[GGA-PBE] (010) ZrTiNbN3 surface [Imm2, #44], 4.4 Å thick: vacuum work function = 2.76 eV
[GGA-PBEsol] (10-10) NiAs-type chromium antimonide surface, 10.4 Å thick: vacuum work function = 4.81 eV
[GGA-PBE] (010) ordered W0.75Mo0.25Si2 surface [Immm, #71], 11.8 Å thick: vacuum work function = 4.47 eV
[GGA-PBE] (100) MnP-type iridium monosilicide surface [Pnma, #62], 11.1 Å thick: vacuum work function = 4.95 eV; vs observed: IrSi (Pnma): work function = 5.08 eV (photoemission in UHV)
[GGA-PBEsol] (100) TiMoC surface [I-4m2, #119], 8.5 Å thick: vacuum work function = 4.09 eV
[GGA-PBE] (100) monoclinic tungsten diphosphide surface, 7.4 Å thick: vacuum work function = 4.71 eV
[GGA-PBEsol] (101) ThBiSe surface [P4/nmm, #129], 11.6 Å thick: vacuum work function = 3.99 eV
[GGA-PBE] SrHfSe6, neutral Se-site vacancy (VSe) (13-fold site) in a sheet, cell size N_atoms = 32 (remark: doubtful): vacuum work function = 4.70 eV
[SCAN] ordered Sb2Se1.5Te1.5, substitutional P impurity at the Se site (PSe) (site 3 of 3) in a sheet, sublattice concentration 1/6 (remark: doubtful): vacuum work function = 5.13 eV
[GGA-PBEsol] Ni2GeSi [Pmc21], (010) surface, 11.2 Å film: vacuum work function = 4.47 eV
[PBE+D3(BJ)] SrAg2 [Imma], (110) surface, 10.3 Å film: vacuum work function = 3.16 eV
[GGA-PBEsol] (110) CoCu2 surface [C2/m, #12], 9.4 Å thick: vacuum work function = 4.35 eV
[GGA-PBE] (111) nickel surface [Fm-3m, #225], 7.9 Å thick: vacuum work function = 5.00 eV; vs observed: work function = 5.2 eV ((111) face)
[DFT-LDA] 3R-niobium disulfide, sheet, layer count 1: vacuum work function = 6.33 eV
[GGA-PBEsol] (10-10) hcp yttrium surface [P63/mmc, #194], 18.7 Å thick: vacuum work function = 3.37 eV; vs observed: Y (P63/mmc): work function = 3.1 eV (photoelectric measurement)
[GGA-PBEsol] (010) HfNb2CN2 surface [Imm2, #44], 8.8 Å thick: vacuum work function = 2.95 eV
[vdW-DF-C09] (010) TiNbO4 surface [Cmmm, #65], 6.8 Å thick: vacuum work function = 4.20 eV
[GGA-PBEsol] (110) niobium arsenide surface [I41md, #109], 6.1 Å thick: vacuum work function = 3.90 eV
[GGA-PBEsol] (001) TaW2 surface [Fmmm, #69], 6.8 Å thick: vacuum work function = 4.96 eV
[HSE] MnP, (100) film, about 8 Å thick (remark: doubtful: this k-mesh is coarse for a metal): vacuum work function = 4.93 eV
[rSCAN] (11-20) hexagonal close-packed aluminum surface, 21.5 Å thick: vacuum work function = 4.23 eV; vs observed: Al (Fm-3m): work function = 4.26 eV
[GGA-PBE] (11-20) CoCu surface [P-6m2, #187], 8.6 Å thick: vacuum work function = 4.15 eV
[GGA-PBEsol] CrFe2, (10-10) film, ~10 Å thick ({211} of the parent cubic lattice): vacuum work function = 4.53 eV
[DFT-LDA] CdNiTiTe4, sheet (remark: doubtful): vacuum work function = 4.81 eV